| Formula | Space group | Case | expt. | Functional | Remark | Result |
|---|---|---|---|---|---|---|
| yttrium scandate | R3c | (11-20)-oriented surface, t_film = 5.5 Å | - | PBEsol | - | surface energy 1.28 J/m2 |
| RuCu₂Al₆ | Cmmm | Al-site Pb (next to 2 Cu and 2 Ru), 4.17% Pb substitution | - | PBEsol | - | density of states within about 0.4 eV of the Fermi level 0.433 states/eV per atom |
| GaAlN₂ | P3m1 | neutral Ga self-interstitial, 48 atoms per supercell, pure elements as reference | - | PBE | - | formation energy 8.62 eV |
| Y₂ScInN₄ | I-4m2 | (100)-oriented surface, t_film = 9.6 Å | - | PBE | - | electron affinity 2.53 eV |
| Th₃Si₂ | P4/mbm | (101)-oriented surface, t_film = 5.4 Å | - | r2SCAN | - | work function 3.11 eV |
| NaCl-type sodium hydride | - | - | - | PBEsol | - | shear modulus (Hill average) 20.41 GPa; Young's modulus (Hill average) 47.76 GPa; elastic constant C11 47.55 GPa; elastic constant C12 12.40 GPa; elastic constant C44 22.56 GPa; Poisson's ratio (Hill average) 0.170 |
| Cd3HgSe3S | Pm | - | - | r2SCAN | doubtful: it includes the strain energy of another functional's geometry | formation energy -0.62 eV/atom |
| MgCdCl₂Br₂ | Cm | nanosheet, 2 monolayers | - | HSE06 | - | computed band gap 4.79 eV |
| TiMo₂WGe₈ | Pm | - | - | PBEsol | - | formation energy -0.22 eV/atom |
| InGaAl2O6 | R3 | neutral Ga vacancy, 40-atom cell, from the pure elements | - | revPBE+D3(BJ) | doubtful: it includes the strain energy of another functional's geometry | formation energy 8.87 eV |
| AlCu | P4/mmm | neutral Cu-site vacancy, 32 atoms/cell | - | PBEsol | - | mean outward shift of the defect site's first shell of neighbours -0.020 Å; largest shift of a host atom 0.196 Å |
| Ba2AlTaO6 | P4/mmm | neutral Ta vacancy, 40-atom cell, from the pure elements | - | SevenNet-l3i5+D3(BJ) (machine-learned potential) | - | formation energy 14.47 eV |
| SrCuSb | P63/mmc | neutral Cu vacancy, 24-atom cell, from the pure elements | - | r2SCAN | - | formation energy 0.25 eV |
| 2H-SiC | P63mc | (10-10) surface, 8.0 Å film, hydrogen-capped | - | PBE+D3 | doubtful: it includes the strain energy of another functional's geometry | surface energy relative to the bulk and H2 molecules 0.102 J/m² |
| MgBi | P-6m2 | (11-20)-oriented surface, t_film = 3.6 Å | - | PBEsol | - | work function 3.83 eV |
| SnGeSi₂O₈ | P-1 | - | - | MACE-MPA-0 (machine-learned potential) | - | formation energy -2.22 eV/atom |
| TaSi3Ge4 | P-43m | Al substituting for Si, 8.33% Al | - | LDA | - | lattice constant a 5.613 Å; mean distance from the doped site to its 4 nearest neighbours 2.500 Å; change in volume per atom 0.293 % |
| Al₂AsP | P-4m2 | neutral As-site vacancy, 32 atoms per supercell, pure elements as reference | - | vdW-DF-cx | doubtful: it includes the strain energy of another functional's geometry | formation energy 3.78 eV |
| TiAl3-type VPt₃ | - | - | volume = 14.58 Å³/atom (diffraction) | MEAM (force field) | - | volume 14.5 Å³/atom |
| silica | C222₁ | (110)-oriented surface, t_film = 8.8 Å | - | r2SCAN | - | mean distance to the nearest neighbour 1.591 Å; distance between the film's outermost nuclei 6.434 Å; shortest distance between two atoms 1.528 Å |
| Cs₂BrCl | P4/mmm | - | - | PBEsol | - | density 4.379 g/cm³; mean distance to the nearest neighbour 3.607 Å; mean distance from Br to its 8 nearest neighbours 3.607 Å; mean distance from Cl to its 8 nearest neighbours 3.607 Å |
| Sc₅AlN₆ | P2/m | N-site C (site 2 of 4), sublattice concentration 1/12 | - | r2SCAN | - | substitution energy 4.26 eV |
| PtAu | P4/mmm | - | - | PBEsol | - | volume 16.1 Å³/atom |
| B2 HfRu | Pm-3m | (110) surface, 6.8 Å film | - | PET-OMat-S (machine-learned potential) | - | surface energy 2.21 J/m2 |